According to AM05, Pt$_3$In$_5$Ga(1 0 0) in I$\bar{4}$m2, #119 (slab thickness = 6.8 Å) has a calculated VBM–CBM gap of 0.00 eV.
According to PBE+D3, 4H-SnS$_2$ in P6$_3$mc, #186 has a calculated VBM–CBM gap of 0.90 eV. Experimentally, it has a band gap of 2.22 eV (4-layer polytype, optical absorption).
According to DFT (PBEsol), the (1 1 0) surface plane of halite (NaCl) (slab thickness = 9.9 Å) has a calculated VBM–CBM gap of 4.31 eV. As measured, bulk NaCl (Fm-3m) has an optical gap of 7.9 eV (lowest absorption peak).
According to SCAN, InGaAlN$_3$(0 0 1) in P2$_1$, #4 (slab thickness = 9.8 Å) has a calculated VBM–CBM gap of 2.05 eV.
According to HSE06 hybrid DFT, Mg$_3$STe$_2$(11$\bar{2}$0) in P$\bar{3}$m1, #164 (slab thickness = 10.0 Å) has a calculated VBM–CBM gap of 1.20 eV.
According to HSE06 hybrid DFT, cuprite-type Ag$_2$O(1 1 1) (slab thickness = 11.1 Å) has a calculated VBM–CBM gap of 1.45 eV. In the lab, bulk Ag2O (Pn-3m) shows a band gap of 1.4 eV.
At the AM05 level, Na3SbS4 in I-43m shows a calculated VBM–CBM gap of 1.91 eV.
According to DFT (PBE), Pd$_5$Ni(10$\bar{1}$0) in P$\bar{3}$m1, #164 (slab thickness = 7.2 Å) has a calculated VBM–CBM gap of 0.00 eV.
According to HSE06 hybrid DFT, the (110) surface of AlN in Fm-3m (21.5 Å film) has a calculated VBM–CBM gap of 2.49 eV. In experiments on bulk AlN (P63mc), the band gap is 6.28 eV.
At the HSE06@PBE level, Cd$_2$MgSeTe$_2$(11$\bar{2}$0) in P3m1, #156 (slab thickness = 6.8 Å) shows a calculated VBM–CBM gap of 2.35 eV.
According to DFT (PBEsol), a (10$\bar{1}$0)-oriented film of SiO$_2$ (approximately 7 Å thick, with Se on the outermost O sites) has a calculated VBM–CBM gap of 1.41 eV.
According to DFT-LDA, AgI in F-43m has a calculated VBM–CBM gap of 1.05 eV. When AgI (F-43m) is measured, the band gap is 2.8 eV (zincblende).
According to DFT-LDA, PdPtGeSi in Cm, #8 has a calculated VBM–CBM gap of 0.00 eV.
According to DFT (PBEsol), TiZrO$_4$ in P2$_1$/c, #14 has a calculated VBM–CBM gap of 2.12 eV. Experiment gives TiZrO4 (alloy, Pbcn) a band gap of 3.65 eV (diffuse reflectance at room temperature).
At the PBEsol+D3(BJ) level, Cd$_2$P$_3$Cl in C2/c, #15 shows a calculated VBM–CBM gap of 1.06 eV. Experiment gives it a band gap of 1.87 eV (powder).
At the PW91 level, ZrCuInBi in P4/nmm shows a calculated VBM–CBM gap of 0.00 eV.